Calculated properties

| Compound | Space group | System | Functional | Result | experiment |
|---|---|---|---|---|---|
| ordered MoS0.25Se1.75 | Cm | under 2 GPa pressure | PBE+D3(BJ) | lattice parameter a 25.41 Å; b 3.240 Å; cell length c 5.609 Å; density 7.143 g/cm³; mean nearest-neighbor separation 2.487 Å; smallest first-neighbour distance of sulfur 2.396 Å | - |
| orthorhombic SrSnO3 | Pnma | - | PET-OMat-S (machine-learned potential) | volume per atom 13.8 Å³/atom | volume = 13.13 Å³/atom (diffraction) |